First-principles data

Calculations on rocksalt TaC with r2SCAN, at 300 K with vibrations yield a mean atomic volume at T = 300 K (r²SCAN, lattice vibrations included) of 11.20 A^3/atom. In experiments on it, the volume is 11.04 Å³/atom (diffraction).